Calculated properties

r²SCAN run on Cu2SiO4 [I41/amd] finished: magnetization M = 0.29 Bohr magnetons per atom
PBEsol run on LaMn2Si2 [I4/mmm] finished: magnetization M = 0.68 Bohr magnetons per atom; vs observed: net moment = 0.688 μB/atom (give or take 0.08, the ferromagnetic component of a canted order, at 3 K, by neutron diffraction, on a powder)
PBEsol run on 1T-CrTe2 [P-3m1], isolated sheet, 3L finished: magnetization M = 0.83 Bohr magnetons per atom
r²SCAN run on BiCrS2Br2 [Pmm2], isolated sheet, 1 ML finished: magnetization M = 0.50 Bohr magnetons per atom